First-principles data

LiCuHgSnS4 (I-4) by GGA-PBEsol => lowest optical phonon frequency at Γ (imaginary shown as negative) 47.97 1/cm
K3S2SbSe2 (No. 42) by GGA-PBEsol => atomic volume 30.1 Å³/atom
intermetallic LaAgZnAl2 (No. 119) by GGA-PBEsol => formation energy from the elements -0.39 eV per atom
GaBrI2 (Cm) by LDA (remark: without LO-TO splitting) => top zone-centre optical mode 292 1/cm
Ca2MgAl2Se6 (calcium magnesium aluminum selenide) (No. 1) by r²SCAN => atomic volume 29.8 Å³/atom
Ti5Al2 (C2/m), at 6 GPa by EAM (force field) (remark: doubtful: it relaxed to a cell whose proportions differ from the given one's by over 8%) => atomic volume 16.3 Å³/atom
chalcopyrite silver gallium ditelluride by PET-OMAD-S+D3(BJ) (machine-learned potential) => atomic volume 28.9 Å³/atom [lab value: volume 29.51 Å³/atom (diffraction)]
In5As2Sb3 (Imm2) by LDA (remark: doubtful: it includes the strain energy of another functional's geometry) => formation energy from the elements -0.11 eV per atom